First-principles data

RPBE run on (101̄0) wurtzite InAs surface in P6₃mc, No. 186, 7.4 Å thick film finished: IP = 4.72 eV [experimental value: InAs (F-43m): ionisation energy = 5.3 eV (photoemission threshold)]
DFT (PBE) run on icosahedral boron arsenide (B₆As), (101̄1) face, 9.7 Å thick film finished: IP = 5.41 eV
DFT (PBE) run on GeSc2SeTe3 in Imm2, (100) surface, 14.3 Å film finished: IP = 4.62 eV
vdW-DF2 run on MgSnSSe in R3m, (11-20) surface, 3.9 Å film finished: IP = 5.25 eV
HSE06@PBE run on (0 1 0) SnSi₂ surface in Imm2, No. 44, 18.4 Å film with H-terminated surfaces finished: IP = 4.70 eV
vdW-DF-cx run on (1 0 0) Al₅P₃As₂ surface in Imm2, No. 44, 7.9 Å thick film finished: IP = 5.69 eV
HSE06@PBE run on 2H ε-GaSe, 2D sheet, 1L nanosheet finished: IP = 6.28 eV [experimental value: GaSe (P-6m2): ionisation energy = 5.4 eV (ultraviolet photoemission in ultrahigh vacuum)]
r2SCAN meta-GGA run on (112̄0) MoNaO₂ surface in R3̄m, No. 166, 5.6 Å thick film finished: IP = 2.05 eV
DFT (PBEsol) run on (1 0 0) NbPO₅ surface in P4/nmm, No. 129, 6.5 Å thick film finished: IP = 8.06 eV
DFT (PBEsol) run on NaBeAs in P63/mmc, (11-20) surface, 5.7 Å film finished: IP = 4.53 eV
DFT (PBEsol) run on BiLaO₂I₂, 2D sheet (remark: doubtful) finished: IP = 6.59 eV
DFT (PBEsol) run on (1 1 0) chalcopyrite GaInP₂ surface, 4.0 Å thick film finished: IP = 5.51 eV
DFT-LDA run on CuI in P3m1, No. 156, 2D sheet, 3-layer slab finished: IP = 4.80 eV [experimental value: CuI (F-43m): ionisation energy = 6 eV (photoemission threshold)]
DFT (PBE) run on (112̄0) Al₂PAs surface in P3m1, No. 156, 11.9 Å thick film finished: IP = 5.48 eV
HSE06@PBE run on W2Mo2S5Se3 in Cm, sheet, 1 layer (remark: doubtful) finished: IP = 5.65 eV
DFT (PBE) run on (101̄0) BiTlTe₂ surface in R3̄m, No. 166, 5.3 Å thick film finished: IP = 4.69 eV